Q: What does the study of doping limits (r2SCAN, against HSE06's band edges) give for LaAs<sub>2</sub>P<sub>3</sub> (P2<sub>1</sub>/m, No. 11)?
A: The n-type Fermi-level pinning position below the conduction band edge is -0.44 eV and the p-type doping limit above the VBM is -1.14 eV.

Q: What does r2SCAN meta-GGA give for Ta<sub>5</sub>As<sub>4</sub> (I4/m, No. 87)?
A: The V/N is 18.5 Å³ per atom.
When Ta5As4 (I4/m) is measured, the volume is 18.29 Å³/atom (diffraction).

Task: estimate the r2SCAN meta-GGA result for ZrSc<sub>3</sub>N (R-3m, No. 166).
Answer: enthalpy of formation -0.86 eV/atom

Task: estimate the r2SCAN meta-GGA result for the (101) surface of Rb2PdH4 (P42/mnm).
Answer: ionisation energy 4.23 eV

Q: What does HSE06 hybrid DFT give for SnIn<sub>2</sub>O<sub>5</sub> (Pnma, No. 62)?
A: The enthalpy of formation is -1.57 eV/atom.

Task: estimate the r2SCAN meta-GGA result for Ti<sub>5</sub>C<sub>4</sub>As (P6<sub>3</sub>/mmc, No. 194) (rich: C).
Answer: surface energy of the most stable facet and termination in the C-rich limit 0.70 J/m² and work function Φ for the most stable facet and termination at the C-rich limit 5.56 eV

Task: estimate the r2SCAN meta-GGA result for a neutral oxygen vacancy defect in ZrPbCa<sub>2</sub>Si<sub>2</sub>O<sub>10</sub> (P-1, No. 2) (at the O-rich extreme).
Answer: defect formation enthalpy ΔH<sub>f</sub> 2.03 eV

Q: What does r2SCAN+rVV10 give for Al<sub>2</sub>Tl<sub>4</sub>SiTe<sub>2</sub>S<sub>5</sub> (P-1, No. 2)?
A: The volumetric mass density is 5.84 g cm⁻³, the energy relative to the most stable decomposition products is 26 meV atom⁻¹ and the cohesion energy is 3.76 eV/atom.

Q: What does r2SCAN+rVV10 give for MgCs<sub>4</sub>S<sub>3</sub> (P-1, No. 2)?
A: The magnetic moment per atom is 0.00 μB per atom.

Task: estimate the HSE06 hybrid DFT result for ScYN<sub>2</sub> (Fd-3m, No. 227).
Answer: calculated band gap 0.92 eV

Q: What does r2SCAN meta-GGA give for Pd<sub>3</sub>NiSr<sub>4</sub>B<sub>4</sub>N<sub>4</sub> (P-42m, No. 111)?
A: The E<sub>surf</sub> for the lowest-energy termination of the most easily formed face is 0.62 J/m² and the work function ϕ of the energetically favoured termination of the easiest-to-form crystal face is 1.29 eV.

Task: estimate the r2SCAN meta-GGA result for the (01-18) surface of Al3BC3 (R3c).
Answer: surface energy per unit area 2.06 J/m²

Task: estimate the r2SCAN meta-GGA result for Mo<sub>3</sub>Ge<sub>2</sub>Si<sub>4</sub> (Immm, No. 71).
Answer: K<sub>0</sub> 204 GPa

Task: estimate the HSE06 hybrid DFT result for AuCs<sub>4</sub>I<sub>3</sub> (P4/mmm, No. 123).
Answer: calculated band gap 3.27 eV

Task: estimate the the study of doping limits (r2SCAN+rVV10, against HSE06's band edges) result for T2-MgAl2C2 (P-3m1).
Answer: p-type doping limit above the VBM -0.11 eV, n-type Fermi-level pinning position below the conduction band edge 0.23 eV and max(n-type doping limit below CBM, p-type doping limit above VBM) 0.23 eV

Task: estimate the r2SCAN meta-GGA result for V<sub>2</sub>AlO<sub>4</sub> (R-3m, No. 166).
Answer: enthalpy of formation -2.83 eV/atom

Task: estimate the r2SCAN+rVV10 result for NbTa<sub>2</sub>Sn<sub>3</sub>S<sub>6</sub> (0001) (P6<sub>3</sub>, No. 173).
Answer: surface energy per unit area 0.47 J/m²

Q: What does r2SCAN meta-GGA give for NbMnSi (Pnma)?
A: The enthalpy of formation is -0.61 eV/atom.

Task: estimate the DFT (PBEsol) result for OsLa<sub>2</sub>O<sub>5</sub> (I4/m, No. 87).
Answer: calculated band gap 0.25 eV

Q: What does r2SCAN meta-GGA give for InZn<sub>7</sub>Mg<sub>2</sub>SbTeO<sub>16</sub> (C222<sub>1</sub>, No. 20)?
A: The enthalpy of formation is -1.79 eV/atom.

Task: estimate the r2SCAN+rVV10 result for TiTlS<sub>4</sub> (P2<sub>1</sub>/c, No. 14).
Answer: V/N 23.7 Å³ per atom

Task: estimate the r2SCAN meta-GGA result for SrSi7N10 (Pc).
Answer: magnetic moment per atom 0.00 μB per atom

Q: What does DFT (PBEsol) give for WTiC<sub>2</sub> (R3m, No. 160)?
A: The calculated band gap is 0.00 eV.

Task: estimate the r2SCAN meta-GGA result for Mg26ZnS27 (F-43m).
Answer: volumetric mass density 2.13 g cm⁻³, energy relative to the most stable decomposition products 32 meV atom⁻¹ and cohesion energy 3.95 eV/atom

Q: What does r2SCAN meta-GGA give for Be<sub>2</sub>Ir<sub>3</sub>Si (P-3m1, No. 164)?
A: The V/N is 11.5 Å³ per atom.

Q: What does r2SCAN+rVV10 give for AuBaC<sub>6</sub> (Immm, No. 71)?
A: The K<sub>0</sub> is 83 GPa.

Task: estimate the r2SCAN meta-GGA result for GaIn<sub>3</sub>Ge<sub>10</sub>N<sub>16</sub> (P1, No. 1).
Answer: shear modulus 88 GPa and modulus of elasticity in tension 225 GPa

Task: estimate the r2SCAN meta-GGA result for Zn<sub>2</sub>Pt<sub>6</sub>Ni (C2/m, No. 12).
Answer: K<sub>0</sub> 223 GPa

Task: estimate the r2SCAN meta-GGA result for LaBa<sub>3</sub>BC<sub>25</sub>F<sub>5</sub> (P3, No. 143).
Answer: K<sub>0</sub> 117 GPa

Q: What does r2SCAN meta-GGA give for corundum-type Ti2O3 (R-3c)?
A: The enthalpy of formation is -3.16 eV/atom.
Measurements on Ti2O3 (R-3c) find a formation enthalpy of -1536 kJ/mol (Al2O3 type).

Q: What does r2SCAN meta-GGA give for Hf<sub>2</sub>Sc<sub>3</sub>KN<sub>6</sub> (P-3m1, No. 164)?
A: The volumetric mass density is 6.76 g cm⁻³, the energy relative to the most stable decomposition products is -1 meV atom⁻¹ and the cohesion energy is 6.43 eV/atom.

Q: What does r2SCAN meta-GGA give for double perovskite strontium aluminum tantalate?
A: The shear modulus is 119 GPa and the modulus of elasticity in tension is 295 GPa.